Q: What does rSCAN give for Mo2W2S5Te3 in P3m1 (remark: doubtful: it includes the strain energy of another functional's geometry)?
A: The formation energy per atom is -0.6 eV/atom.

Q: What does PET-OMat-S+D3(BJ) (machine-learned potential) give for Mg$_4$S$_2$I$_3$Br in No. 8 (remark: without LO-TO splitting)?
A: The highest phonon wavenumber at q = 0 (without LO–TO splitting) is 334 cm^-1.

Task: estimate the SevenNet-0 (machine-learned potential) result for WNi$_2$Si$_2$ in No. 139.
Answer: formation energy per atom -0.2 eV/atom

Q: What does DFT-PBEsol give for Hf2GeSiO8 in P-4m2 (+0.5% biaxial strain in the (001) plane)?
A: The theoretical E$_g$ (direct) is 3.213 eV.

Task: estimate the Stillinger-Weber (force field) result for Hg$_4$STe$_3$ in No. 160.
Answer: V/N 31 Å³ per atom

Task: estimate the PET-MAD-S 1.6 (machine-learned potential) result for cubic titanium disulfide (uniaxially strained by -0.8% along [001]).
Answer: V/N 20 Å³ per atom
In the lab, unstrained TiS2 (C2/m) shows a volume of 39.12 Å³/atom (diffraction).

Q: What does HISS give for HfAgSi$_2$ in No. 129 (remark: without LO-TO splitting)?
A: The highest phonon wavenumber at q = 0 (without LO–TO splitting) is 319 cm^-1.

Q: What does PET-MAD-S 1.6 (machine-learned potential) give for Ba2Al2O5 in P4/mmm (at 20 GPa)?
A: The second-order elastic constant C$_{44}$ is 117.5 GPa, the Poisson's ratio (Hill) is 0.292, the v$_L$ (polycrystal) is 7.467 km s⁻¹, the v$_t$ (polycrystal) is 4.049 km s⁻¹ and the elastic Debye temperature θ$_D$ is 590.2 K.